Computed values

DFT (r2SCAN) run on Ca3Zn [Cmcm], (100) slab, Ca3Zn termination above Ca3Zn finished: electron work function = 2.79 eV
DFT (r2SCAN) run on Pa3Rh3Sb4 [I-43d] finished: energy above the convex hull = 0.0 meV per atom, energy of cohesion = 5.51 eV atom⁻¹, ρ = 11.15 g/cm³, formation energy per atom including spin-orbit coupling = -0.966 eV atom⁻¹
DD-RSH-CAM run on Ba2GeO4 [P21/c], K_Ba, Wyckoff 4e, x = 0.32, y = 0.66, z = 0.58 finished: trap level Et − Ev (+/0) = 1.59 eV, trap depth Ec − Et (+/0) = 5.97 eV, trap level Et − Ev (0/-) = 2.26 eV, trap depth Ec − Et (0/-) = 5.30 eV
r²SCAN+U+rVV10 run on VF4 [Pmna] finished: average volume per atom = 12.1 Å3/atom; vs experimental value: VF4 (P21/c): volume 12.83 Å³/atom (diffraction)
DFT (r2SCAN) run on double perovskite Ba2CaIrO6, (111) slab, a half layer of Ca termination above Ba finished: site-projected magnetic moment of the outermost Ir atoms = 1.07 μB
DFT (r2SCAN) run on HoMnSi [Pnma], (001) slab, Ho termination above Si finished: scalar surface stress ½ Tr f (positive if tensile) = 0.6 N/m
DFT (r2SCAN) run on LaRhSi3 [I4mm], (101) slab, a half layer of La termination above Si finished: electron work function = 2.87 eV
DFT (r2SCAN) run on Cr3N2 [R-3c], (0001) surface, ending in N over 3 Cr finished: surface formation energy = 1.89 J m-2